Simulation summary

Calculations on Ag2Cu2O3 (I41/amd) with HSE06 yield a calculated band gap of 2.3 eV. In experiments on Ag2Cu2O3 (I41/amd), the optical gap is 2.2 eV (direct, RF sputtered film).
Calculations on Ba3ZrO5 (No. 123) with r²SCAN yield a calculated band gap of 3.1 eV.
Calculations on Ba3SiO (Pnma) with r2SCAN+rVV10 yield a calculated band gap of 0.4 eV. Experiment gives it a band gap of 0.62 eV (orthorhombic inverse perovskite, ceramic, 300 K, diffuse reflectance).
Calculations on KNaSc2O4 (No. 166) with evGW0 yield a calculated band gap of 7.0 eV.
With r²SCAN, we obtain for Y2Zr3Si3 (No. 63) a calculated band gap of 0.0 eV.
Calculations on BiCdO2Br (No. 63) with HSE06 yield a calculated band gap of 2.9 eV. In the lab, BiCdO2Br (alloy, I4/mmm) shows a band gap of 2.76 eV (nanostructure, diffuse reflectance).
With r²SCAN, we obtain for barium aluminum tantalate (Ba2AlTaO6) (No. 225) a calculated band gap of 4.1 eV.
Calculations on Pr4Zn2P2O5 (No. 186) with HSE06 (remark: 4f levels left out) yield a calculated band gap of 1.9 eV.
Calculations on BaAuP (Cmcm) with r2SCAN+rVV10 yield a calculated band gap of 0.0 eV.
Calculations on BaSrTe2 (R-3m) with G0W0 with spin-orbit coupling yield a calculated band gap of 2.8 eV.
Calculations on Cs3IrF6 (No. 12) with HSE06 yield a calculated band gap of 4.7 eV.
With r²SCAN, we obtain for Tb3Ni4Cd2 (No. 160) (remark: 4f levels left out) a calculated band gap of 0.0 eV.
With r²SCAN, we obtain for Tb2ThNi2 (No. 127) (remark: 4f levels left out) a calculated band gap of 0.0 eV.
With HSE06, we obtain for ThSnCl6 (P-6) a calculated band gap of 4.1 eV.
Calculations on Zr2Os3Ir (No. 63) with r²SCAN yield a calculated band gap of 0.0 eV.
With HSE06, we obtain for Be2PoTe (P3m1) a calculated band gap of 2.5 eV.